DFT results

compound	space group	theory	bulk modulus [GPa]	expt.
CaAgAs	P6$_{3}$/mmc	DFT-PBEsol	61	-
fcc In	-	DFT-PBE	35	In (I4/mmm): bulk modulus = 41.8 GPa (synchrotron powder X-ray diffraction to 56 GPa)
TiNbB$_{4}$	P6/mmm	DFT (r2SCAN)	278	-
rock-salt BaS	-	PET-OMat-S (machine-learned potential)	42	bulk modulus = 55.1 GPa (high-pressure X-ray diffraction)